Computed values

Within Tersoff (force field), Ge7Si (P-4m2) is found to have a cell volume per atom of 22.3 A^3/atom.
Within HISS, O6Sr2TiW (C2/m) is found to have a cell volume per atom of 12.0 A^3/atom.
Within PET-OMat-S (machine-learned potential), scheelite-type ScVO4 (I41/a) is found to have a cell volume per atom of 10.8 A^3/atom. Experiment gives ScVO4 (I41/amd) a volume of 11.79 Å³/atom (296 K, diffraction).
SrGd2NiO5 (Immm) was studied in PET-OMat-S (machine-learned potential), where its cell volume per atom equals 14.0 A^3/atom.